[PET-OMat-S (machine-learned potential)] cobalt monoboride [Pnma]: V/N = 7.8 Å3/atom; vs experiment: volume = 7.86 Å³/atom (diffraction)